Crystal	Symmetry	System	Method	Remark	Result	experiment
rutile GeO2(110)	-	12.5 Å thin film	HSE06@PBE	-	theoretical lowest direct bandgap 3.099 eV	bulk GeO2 (rutile, P42/mnm): band gap 4.68 eV (10 K, optical absorption)
NiCu(100)	No. 12	12.1 Å thin film	vdW-DF-C09	-	work function 5.17 eV	-
Ru2GaP	P21	(100) surface, 4.8 Å film	hybrid DFT (HSE06)	doubtful: the step to a band edge, which was taken from another method's bands, may not hold here	theoretical band gap 0.19 eV	-
Zr2Pt3S2Se8	No. 164	P dopant on a S site (P_S), 1 in every 6 substituted	PBE+D3(BJ)	-	energy of substitution 1.84 eV	-
SnGeSi	No. 156	neutral Sn-on-Si antisite defect (Sn_Si) (next to 4 Sn), supercell size: 24 atoms, reference: pure elements	DFT (PBEsol)	-	formation energy E_f 0.13 eV	-
CaCl2	-	thin (111)-oriented layer, ~8 Å thick, outermost Cl replaced by I	PBE+D3	-	electron affinity 2.78 eV	-
InGaTe2	R-3m	Hg substituting for Ga, 1 in 7	DFT (PBEsol)	-	electronic density of states near the Fermi level (within about 0.4 eV) 0.386 states/eV per atom	-
Mg6ZnO7	No. 166	N dopant on an O site (N_O) (site 3 of 4), x_N = 4.76%	DFT (PBE)	-	unit-cell edge length a 3.015 Å; c lattice constant 51.93 Å; mean dopant–neighbour distance over the 6 closest atoms 2.160 Å; volume change per atom 0.719 %	-